First-principles data

With r2SCAN+SOC, we obtain for bcc Ta (+2.4% strain applied along the [111] axis) a calculated band gap of 0.00 eV. As measured, unstrained Ta (Im-3m) has a band gap of 0 eV (a metal, no gap).

Calculations on triclinic KCsSb₂SSe₃ in P1 (under biaxial strain of -1.5% in the (001) plane) with r2SCAN yield an energy relative to the unstrained cell of 1.053 meV/atom and a mean in-plane stress, positive in tension of -0.311 GPa.

With MS2, we obtain for hexagonal Al₃Cu₂Sr in P6/mmm a calculated band gap of 0.00 eV.

With LDA, we obtain for trigonal In₂Sn₂STe₄ in P3̄m1 a bulk modulus of 39 GPa.

With r2SCAN, we obtain for tetragonal Ta₂YGe₂ in I4/mmm (remark: doubtful: the average over energy may be far from the value at the Fermi level itself, and can even change the other way) a density of states within about 0.2 eV of the Fermi level of 0.268 states/eV per atom.

Calculations on tetragonal CdSiN₂ in I4̄2d (pressurized to 20 GPa) with r2SCAN yield a lattice constant a of 4.700 Å, a lattice constant c of 7.805 Å, a density of 6.491 g/cm³, a mean distance to the nearest neighbour of 1.831 Å, a shortest distance from N to its first shell of neighbours of 1.705 Å and a longest distance from N to its first shell of neighbours of 1.705 Å.

With rVV10, we obtain for monoclinic Ir₂ZrSSe₅ in Cm (pressurized to 1.5 GPa) (remark: without LO-TO splitting) a top optical phonon of 314 cm⁻¹.

With LDA, we obtain for monoclinic AlCsTe₂ in C2 a mean electron mass of 0.81 electron masses.